DFT results

Compound, Symmetry, Functional, Result, measured
Hg2ZnTe3, Cc, Boltzmann equation in r2SCAN+rVV10, "relative coherence contribution to the lattice thermal conductivity at 300 K (dispersion-corrected r2SCAN) 16.24 %; r2SCAN Boltzmann-transport lattice thermal conductivity anisotropy (highest/lowest direction) at 300 K 1.33; lattice thermal conductivity along the least conductive direction at 300 K (BTE, r2SCAN) 0.51 W/m·K; mean phonon Γ/ω (r2SCAN+vdW, 300 K) 6.3 %; lattice thermal conductivity (κxx + κyy + κzz)/3 at 300 K (r2SCAN, BTE) 0.61 W/m·K", -
ordered CuInTe0.5S1.5, #5, Boltzmann equation in r2SCAN+rVV10, "relative coherence contribution to the lattice thermal conductivity at 300 K (dispersion-corrected r2SCAN) 1.42 %; r2SCAN Boltzmann-transport lattice thermal conductivity anisotropy (highest/lowest direction) at 300 K 1.11; lattice thermal conductivity along the least conductive direction at 300 K (BTE, r2SCAN) 6.18 W/m·K; mean phonon Γ/ω (r2SCAN+vdW, 300 K) 2.2 %; lattice thermal conductivity (κxx + κyy + κzz)/3 at 300 K (r2SCAN, BTE) 6.42 W/m·K", -
As4 Rb2 Zn5, #63, Boltzmann equation in r2SCAN+rVV10, "relative coherence contribution to the lattice thermal conductivity at 300 K (dispersion-corrected r2SCAN) 16.41 %; r2SCAN Boltzmann-transport lattice thermal conductivity anisotropy (highest/lowest direction) at 300 K 1.42; lattice thermal conductivity along the least conductive direction at 300 K (BTE, r2SCAN) 1.33 W/m·K; mean phonon Γ/ω (r2SCAN+vdW, 300 K) 4.2 %; lattice thermal conductivity (κxx + κyy + κzz)/3 at 300 K (r2SCAN, BTE) 1.69 W/m·K", -
AgGaTe2 (silver gallium telluride), #122, Boltzmann equation in r2SCAN+rVV10, "relative coherence contribution to the lattice thermal conductivity at 300 K (dispersion-corrected r2SCAN) 5.77 %; r2SCAN Boltzmann-transport lattice thermal conductivity anisotropy (highest/lowest direction) at 300 K 1.02; lattice thermal conductivity along the least conductive direction at 300 K (BTE, r2SCAN) 1.54 W/m·K; mean phonon Γ/ω (r2SCAN+vdW, 300 K) 3.3 %; lattice thermal conductivity (κxx + κyy + κzz)/3 at 300 K (r2SCAN, BTE) 1.57 W/m·K", "thermal conductivity = 1 W/(m K) (chalcopyrite, 300 K)"
AgZnGaSe3, Cm, Boltzmann equation in r2SCAN+rVV10, "relative coherence contribution to the lattice thermal conductivity at 300 K (dispersion-corrected r2SCAN) 5.62 %; r2SCAN Boltzmann-transport lattice thermal conductivity anisotropy (highest/lowest direction) at 300 K 1.59; lattice thermal conductivity along the least conductive direction at 300 K (BTE, r2SCAN) 1.47 W/m·K; mean phonon Γ/ω (r2SCAN+vdW, 300 K) 3.4 %; lattice thermal conductivity (κxx + κyy + κzz)/3 at 300 K (r2SCAN, BTE) 1.84 W/m·K", -
Ag2 Cd1 Ge1 S4, #31, Boltzmann equation in r2SCAN+rVV10, "relative coherence contribution to the lattice thermal conductivity at 300 K (dispersion-corrected r2SCAN) 23.42 %; r2SCAN Boltzmann-transport lattice thermal conductivity anisotropy (highest/lowest direction) at 300 K 1.72; lattice thermal conductivity along the least conductive direction at 300 K (BTE, r2SCAN) 0.43 W/m·K; mean phonon Γ/ω (r2SCAN+vdW, 300 K) 4.7 %; lattice thermal conductivity (κxx + κyy + κzz)/3 at 300 K (r2SCAN, BTE) 0.59 W/m·K", -
Cu2 Hg1 S1 Si1 Te3, #8, Boltzmann equation in r2SCAN+rVV10, "relative coherence contribution to the lattice thermal conductivity at 300 K (dispersion-corrected r2SCAN) 5.75 %; r2SCAN Boltzmann-transport lattice thermal conductivity anisotropy (highest/lowest direction) at 300 K 1.46; lattice thermal conductivity along the least conductive direction at 300 K (BTE, r2SCAN) 1.05 W/m·K; mean phonon Γ/ω (r2SCAN+vdW, 300 K) 3.6 %; lattice thermal conductivity (κxx + κyy + κzz)/3 at 300 K (r2SCAN, BTE) 1.32 W/m·K", -
Ag2MgSiTe4, I-42m, Boltzmann equation in r2SCAN+rVV10, "relative coherence contribution to the lattice thermal conductivity at 300 K (dispersion-corrected r2SCAN) 9.98 %; r2SCAN Boltzmann-transport lattice thermal conductivity anisotropy (highest/lowest direction) at 300 K 1.50; lattice thermal conductivity along the least conductive direction at 300 K (BTE, r2SCAN) 0.72 W/m·K; mean phonon Γ/ω (r2SCAN+vdW, 300 K) 4.3 %; lattice thermal conductivity (κxx + κyy + κzz)/3 at 300 K (r2SCAN, BTE) 0.97 W/m·K", -
Cd1 Cu2 Se2 Si1 Te2, #42, Boltzmann equation in r2SCAN+rVV10, "relative coherence contribution to the lattice thermal conductivity at 300 K (dispersion-corrected r2SCAN) 3.27 %; r2SCAN Boltzmann-transport lattice thermal conductivity anisotropy (highest/lowest direction) at 300 K 1.23; lattice thermal conductivity along the least conductive direction at 300 K (BTE, r2SCAN) 2.79 W/m·K; mean phonon Γ/ω (r2SCAN+vdW, 300 K) 2.8 %; lattice thermal conductivity (κxx + κyy + κzz)/3 at 300 K (r2SCAN, BTE) 3.19 W/m·K", -
Ca3SbBO3, P63/mmc, Boltzmann equation in r2SCAN+rVV10, "relative coherence contribution to the lattice thermal conductivity at 300 K (dispersion-corrected r2SCAN) 8.72 %; r2SCAN Boltzmann-transport lattice thermal conductivity anisotropy (highest/lowest direction) at 300 K 1.25; lattice thermal conductivity along the least conductive direction at 300 K (BTE, r2SCAN) 2.80 W/m·K; mean phonon Γ/ω (r2SCAN+vdW, 300 K) 3.9 %; lattice thermal conductivity (κxx + κyy + κzz)/3 at 300 K (r2SCAN, BTE) 3.03 W/m·K", -
Sc2Se3 (scandium(III) selenide), #70, Boltzmann equation in r2SCAN+rVV10, "relative coherence contribution to the lattice thermal conductivity at 300 K (dispersion-corrected r2SCAN) 5.69 %; r2SCAN Boltzmann-transport lattice thermal conductivity anisotropy (highest/lowest direction) at 300 K 1.09; lattice thermal conductivity along the least conductive direction at 300 K (BTE, r2SCAN) 4.37 W/m·K; mean phonon Γ/ω (r2SCAN+vdW, 300 K) 1.3 %; lattice thermal conductivity (κxx + κyy + κzz)/3 at 300 K (r2SCAN, BTE) 4.60 W/m·K", -
chalcopyrite BeSiAs2, -, Boltzmann equation in r2SCAN+rVV10, "relative coherence contribution to the lattice thermal conductivity at 300 K (dispersion-corrected r2SCAN) 0.34 %; r2SCAN Boltzmann-transport lattice thermal conductivity anisotropy (highest/lowest direction) at 300 K 1.02; lattice thermal conductivity along the least conductive direction at 300 K (BTE, r2SCAN) 126.89 W/m·K; mean phonon Γ/ω (r2SCAN+vdW, 300 K) 0.2 %; lattice thermal conductivity (κxx + κyy + κzz)/3 at 300 K (r2SCAN, BTE) 127.73 W/m·K", -
Ag2 Hg1 Si1 Te4, #82, Boltzmann equation in r2SCAN+rVV10, "relative coherence contribution to the lattice thermal conductivity at 300 K (dispersion-corrected r2SCAN) 30.19 %; r2SCAN Boltzmann-transport lattice thermal conductivity anisotropy (highest/lowest direction) at 300 K 1.19; lattice thermal conductivity along the least conductive direction at 300 K (BTE, r2SCAN) 0.32 W/m·K; mean phonon Γ/ω (r2SCAN+vdW, 300 K) 7.9 %; lattice thermal conductivity (κxx + κyy + κzz)/3 at 300 K (r2SCAN, BTE) 0.36 W/m·K", -
CsPrCdTe3, Cmcm, Boltzmann equation in r2SCAN+rVV10, "relative coherence contribution to the lattice thermal conductivity at 300 K (dispersion-corrected r2SCAN) 8.52 %; r2SCAN Boltzmann-transport lattice thermal conductivity anisotropy (highest/lowest direction) at 300 K 3.54; lattice thermal conductivity along the least conductive direction at 300 K (BTE, r2SCAN) 0.39 W/m·K; mean phonon Γ/ω (r2SCAN+vdW, 300 K) 2.5 %; lattice thermal conductivity (κxx + κyy + κzz)/3 at 300 K (r2SCAN, BTE) 0.88 W/m·K", -
cubic cadmium telluride, -, Boltzmann equation in r2SCAN+rVV10, "relative coherence contribution to the lattice thermal conductivity at 300 K (dispersion-corrected r2SCAN) 1.63 %; r2SCAN Boltzmann-transport lattice thermal conductivity anisotropy (highest/lowest direction) at 300 K 1.00; lattice thermal conductivity along the least conductive direction at 300 K (BTE, r2SCAN) 5.52 W/m·K; mean phonon Γ/ω (r2SCAN+vdW, 300 K) 2.7 %; lattice thermal conductivity (κxx + κyy + κzz)/3 at 300 K (r2SCAN, BTE) 5.52 W/m·K", thermal conductivity = 7.5 W/(m K) (300 K)
Ag1 In2 P1 S2, #119, Boltzmann equation in r2SCAN+rVV10, "relative coherence contribution to the lattice thermal conductivity at 300 K (dispersion-corrected r2SCAN) 5.87 %; r2SCAN Boltzmann-transport lattice thermal conductivity anisotropy (highest/lowest direction) at 300 K 3.27; lattice thermal conductivity along the least conductive direction at 300 K (BTE, r2SCAN) 0.60 W/m·K; mean phonon Γ/ω (r2SCAN+vdW, 300 K) 3.0 %; lattice thermal conductivity (κxx + κyy + κzz)/3 at 300 K (r2SCAN, BTE) 1.51 W/m·K", -
Ca2 Cl2 Te1, #164, Boltzmann equation in r2SCAN+rVV10, "relative coherence contribution to the lattice thermal conductivity at 300 K (dispersion-corrected r2SCAN) 10.32 %; r2SCAN Boltzmann-transport lattice thermal conductivity anisotropy (highest/lowest direction) at 300 K 1.13; lattice thermal conductivity along the least conductive direction at 300 K (BTE, r2SCAN) 2.00 W/m·K; mean phonon Γ/ω (r2SCAN+vdW, 300 K) 4.9 %; lattice thermal conductivity (κxx + κyy + κzz)/3 at 300 K (r2SCAN, BTE) 2.09 W/m·K", -
In5 Pb1 Sb3 Te1, #1, Boltzmann equation in r2SCAN+rVV10, "relative coherence contribution to the lattice thermal conductivity at 300 K (dispersion-corrected r2SCAN) 2.65 %; mean phonon Γ/ω (r2SCAN+vdW, 300 K) 1.7 %", -
Pr1 S3 Sc1, #62, Boltzmann equation in r2SCAN+rVV10, "relative coherence contribution to the lattice thermal conductivity at 300 K (dispersion-corrected r2SCAN) 9.83 %; r2SCAN Boltzmann-transport lattice thermal conductivity anisotropy (highest/lowest direction) at 300 K 1.37; lattice thermal conductivity along the least conductive direction at 300 K (BTE, r2SCAN) 2.33 W/m·K; mean phonon Γ/ω (r2SCAN+vdW, 300 K) 1.8 %; lattice thermal conductivity (κxx + κyy + κzz)/3 at 300 K (r2SCAN, BTE) 2.75 W/m·K", -
zinc blende magnesium telluride, -, Boltzmann equation in r2SCAN+rVV10, "relative coherence contribution to the lattice thermal conductivity at 300 K (dispersion-corrected r2SCAN) 0.73 %; r2SCAN Boltzmann-transport lattice thermal conductivity anisotropy (highest/lowest direction) at 300 K 1.00; lattice thermal conductivity along the least conductive direction at 300 K (BTE, r2SCAN) 15.24 W/m·K; mean phonon Γ/ω (r2SCAN+vdW, 300 K) 0.8 %; lattice thermal conductivity (κxx + κyy + κzz)/3 at 300 K (r2SCAN, BTE) 15.24 W/m·K", -
ZnAlSbTe, R3m, Boltzmann equation in r2SCAN+rVV10, "relative coherence contribution to the lattice thermal conductivity at 300 K (dispersion-corrected r2SCAN) 0.32 %; r2SCAN Boltzmann-transport lattice thermal conductivity anisotropy (highest/lowest direction) at 300 K 1.11; lattice thermal conductivity along the least conductive direction at 300 K (BTE, r2SCAN) 15.23 W/m·K; mean phonon Γ/ω (r2SCAN+vdW, 300 K) 0.7 %; lattice thermal conductivity (κxx + κyy + κzz)/3 at 300 K (r2SCAN, BTE) 16.34 W/m·K", -
Ga5 Sb3 Sn1 Te1, #1, Boltzmann equation in r2SCAN+rVV10, "relative coherence contribution to the lattice thermal conductivity at 300 K (dispersion-corrected r2SCAN) 0.78 %; r2SCAN Boltzmann-transport lattice thermal conductivity anisotropy (highest/lowest direction) at 300 K 1.08; lattice thermal conductivity along the least conductive direction at 300 K (BTE, r2SCAN) 13.21 W/m·K; mean phonon Γ/ω (r2SCAN+vdW, 300 K) 0.7 %; lattice thermal conductivity (κxx + κyy + κzz)/3 at 300 K (r2SCAN, BTE) 13.82 W/m·K", -
Rb2 Te3, #62, Boltzmann equation in r2SCAN+rVV10, "relative coherence contribution to the lattice thermal conductivity at 300 K (dispersion-corrected r2SCAN) 26.91 %; r2SCAN Boltzmann-transport lattice thermal conductivity anisotropy (highest/lowest direction) at 300 K 1.32; lattice thermal conductivity along the least conductive direction at 300 K (BTE, r2SCAN) 0.39 W/m·K; mean phonon Γ/ω (r2SCAN+vdW, 300 K) 4.3 %; lattice thermal conductivity (κxx + κyy + κzz)/3 at 300 K (r2SCAN, BTE) 0.47 W/m·K", -
Ce1 Cs1 Cu1 S3, #63, Boltzmann equation in r2SCAN+rVV10, "relative coherence contribution to the lattice thermal conductivity at 300 K (dispersion-corrected r2SCAN) 5.35 %; r2SCAN Boltzmann-transport lattice thermal conductivity anisotropy (highest/lowest direction) at 300 K 2.96; lattice thermal conductivity along the least conductive direction at 300 K (BTE, r2SCAN) 1.10 W/m·K; mean phonon Γ/ω (r2SCAN+vdW, 300 K) 2.4 %; lattice thermal conductivity (κxx + κyy + κzz)/3 at 300 K (r2SCAN, BTE) 2.30 W/m·K", -